First-principles data

Q: What does r2SCAN shifted to the HSE06 gap give for SrMgGe (No. 62)?
A: The refractive index extrapolated to infinite wavelength is 4.00, the ε_inf is 16.0, the n(589 nm) is 4.50, the long-wavelength birefringence is 0.312, the birefringence value (Δn) at λ = 589 nm is 0.267 and the E_onset (direct absorption, α = 1/μm) is 0.84 eV.

Task: estimate the r2SCAN+U shifted to the HSE06 gap result for KMnHP3O10 (No. 15).
Answer: calculated offset of the absorption onset above the band gap 0.38 eV, E_onset (direct absorption, α = 10/μm) 5.21 eV, direct absorption coefficient at 589 nm 0.00 per μm and ideal solar cell efficiency for a 0.5 μm thick absorber with direct absorption only 4.2 %

Q: What does r2SCAN+rVV10 give for C28H32Br2CuN8O2 (No. 2)?
A: The average net Bader charge per N atom is -1.31 e, the average net Bader charge per H atom is 0.16 e, the average net Bader charge per Cu atom is 1.19 e, the average net Bader charge per C atom is 0.30 e, the average net Bader charge per O atom is -1.22 e and the average net Bader charge per Br atom is -0.75 e.

Task: estimate the r²SCAN result for VRh3Al2 (No. 123).
Answer: per-atom electron population of the occupied V(3d) states 3.7, mean energy of the filled vanadium 3d states measured from the Fermi level -2.11 eV, per-atom electron population of the occupied Rh(4d) states 8.4, mean energy of the filled rhodium 4d states measured from the Fermi level -3.29 eV, per-atom electron population of the occupied Al(3p) states 2.1 and mean energy of the filled aluminum 3p states measured from the Fermi level -4.49 eV

Q: What does r2SCAN+rVV10 give for CsNaHfSe3 (Cmcm)?
A: The hole mass parallel to the c-axis is 0.54 m_0, the hole mass along the b-axis is 1.3 m_0 and the effective mass of holes in the a direction is 11 m_0.

Experimentally, Sr2CrSbO6 (P-1) has an ordered moment of 2.368 μB (for Cr, 2 K, neutron powder diffraction).
Q: What does HSE give for cubic Sr2CrSbO6?
A: The magnitude of the largest Cr magnetic moment within atomic spheres is 2.44 Bohr magnetons.

Task: estimate the r²SCAN result for LaZr8 (No. 139).
Answer: average Bader volume per La atom 26.7 Å3 and average Bader volume per Zr atom 24.0 Å3

Task: estimate the r2SCAN+U+rVV10 result for KCu2TiCl8 (P-1).
Answer: maximum spin moment within an atomic sphere 0.32 Bohr magnetons

Task: estimate the r²SCAN result for Sr2Au2Ge (No. 12).
Answer: absorptive part of the interband relative permittivity at 3 eV 5.7 and absorptive part of the interband relative permittivity at 5 eV 4.5

Task: estimate the r²SCAN result for Ti2WAl (P4/mmm).
Answer: unscreened Drude plasma energy 4.12 eV, smallest principal value of unscreened ħω_p 3.41 eV, position of the lowest plasmon resonance 19.28 eV, solar absorptance αs (opaque) 45 %, visible transmittance T_vis at a film thickness of 10 nm 16 % and width of the energy range where the principal components of Re ε differ in sign 0.00 eV

Task: estimate the r²SCAN result for PtAu2In6 (No. 71) (remark: metallic, and in good metals electrons carry most of the heat).
Answer: bulk/shear modulus ratio 3.08, longitudinal speed of sound 3.44 km/s, sound velocity vT (shear mode) 1.64 km/s, vm 1.84 km/s, Debye temp. 193 K and theoretical minimum κL 0.46 W/mK

Task: estimate the r²SCAN result for LaCu2Ge2 (No. 139).
Answer: B0 102 GPa

Task: estimate the r²SCAN result for B2 ScRu (Pm-3m).
Answer: Sc-3d N(EF) per eV per Sc atom 0.40 and Ru-4d N(EF) per eV per Ru atom 0.84

Q: What does r²SCAN give for LaRhIrGe2 (No. 129)?
A: The B0 is 151 GPa.

Task: estimate the r²SCAN result for La2Co5Ni5 (No. 47).
Answer: magnetization M 0.82 μB per atom

Q: What does r2SCAN+rVV10 shifted to the HSE06 gap give for Tl3PaSn2S6 (No. 12)?
A: The RI at 589 nm (close to the ab-plane normal) is 3.41, the refractive index for 589 nm light polarised parallel to the b-axis is 3.69 and the refractive index for 589 nm light polarised at an angle of 4° to the a-axis is 3.69.

Task: estimate the r²SCAN result for BaCu2GaGe (P4/nmm).
Answer: width of the energy range where the principal components of Re ε differ in sign 0.00 eV and average interband ε₂ between 800 and 2500 nm 33

Q: What does r²SCAN give for SrY2Ir2 (No. 139)?
A: The average net Bader charge per Sr atom is 1.35 e, the average net Bader charge per Y atom is 1.46 e and the average net Bader charge per Ir atom is -2.13 e.

Task: estimate the r2SCAN shifted to the HSE06 gap result for SrCu2F11 (No. 140).
Answer: refractive index extrapolated to infinite wavelength 1.97, ε_inf 3.88, n(589 nm) 2.26, long-wavelength birefringence 0.366, birefringence value (Δn) at λ = 589 nm 0.631 and E_onset (direct absorption, α = 1/μm) 2.53 eV

Q: What does r2SCAN+U give for BaNi2F6 (No. 162)?
A: The EFG Vzz (Ba) is -9.69 ×10²¹ V/m², the (Vxx − Vyy)/Vzz at the Ba site is 0.00, the abs(CQ) for Ba is 55.3 MHz, the Ba NQR frequency ν_NQR (highest line) is 27.7 MHz, the EFG Vzz (Ni) is 0.46 ×10²¹ V/m² and the (Vxx − Vyy)/Vzz at the Ni site is 0.00.

Task: estimate the r²SCAN result for HfAu4Zn5 (P4/mmm).
Answer: width of the energy range where the principal components of Re ε differ in sign 0.00 eV and average interband ε₂ between 800 and 2500 nm 49

Task: estimate the r²SCAN result for CuSnSeF (No. 129).
Answer: calculated lowest direct bandgap 1.40 eV and calculated SOC-corrected band gap 0.76 eV

Q: What does r²SCAN give for Ba2SnP2 (No. 14)?
A: The r2SCAN gap without SOC is 0.57 eV.

Q: What does r2SCAN+U give for Fe2O2(TeO3) (No. 14)?
A: The Fe-site μ_spin magnitude (incl. SOC) is 3.91 Bohr magnetons.

Task: estimate the r²SCAN result for MnScN2 (C2/m).
Answer: EFG Vzz (Mn) 1.00 ×10²¹ V/m², (Vxx − Vyy)/Vzz at the Mn site 0.38, abs(CQ) for Mn 7.96 MHz, Mn NQR frequency ν_NQR (highest line) 2.32 MHz, EFG Vzz (Sc) -1.63 ×10²¹ V/m² and (Vxx − Vyy)/Vzz at the Sc site 0.59

Task: estimate the r²SCAN result for La4Sc (No. 139).
Answer: absorptive part of the interband relative permittivity at 0.5 eV 51, absorptive part of the interband relative permittivity at 0.75 eV 43, absorptive part of the interband relative permittivity at 1 eV 41, absorptive part of the interband relative permittivity at 1.25 eV 43, absorptive part of the interband relative permittivity at 1.5 eV 42 and absorptive part of the interband relative permittivity at 2 eV 22

Q: What does r²SCAN give for Zr2TiSi2 (No. 127)?
A: The Si–Si nearest-neighbor distance is 2.44 Å, the minimum Ti–Si interatomic distance is 2.71 Å and the minimum Zr–Si interatomic distance is 2.71 Å.

Task: estimate the r²SCAN result for HfZrPd2Au2In2 (No. 115).
Answer: average net Bader charge per Hf atom 1.78 e, average net Bader charge per Zr atom 1.70 e, average net Bader charge per Pd atom -0.96 e, average net Bader charge per Au atom -1.21 e and average net Bader charge per In atom 0.43 e

Q: What does r²SCAN give for ScTi2Al3 (No. 74)?
A: The mean Sc spin magnetic moment including the spin polarization it induces is 0.29 Bohr magnetons.

Task: estimate the r2SCAN+rVV10 shifted to the HSE06 gap result for TlCeAlS4 (No. 11).
Answer: refractive index n for 589 nm light polarised at 20° to the c axis 3.22, refractive index for 589 nm light polarised parallel to the b-axis 3.59 and refractive index for 589 nm light polarised at an angle of 39° to the a-axis 3.42

Q: What does r²SCAN give for Y2NiIrAl4 (No. 38)?
A: The DOS at the Fermi level is 0.54 per eV per atom.

Task: estimate the r²SCAN result for PaSiO4F (No. 12).
Answer: calculated VBM–CBM gap 3.18 eV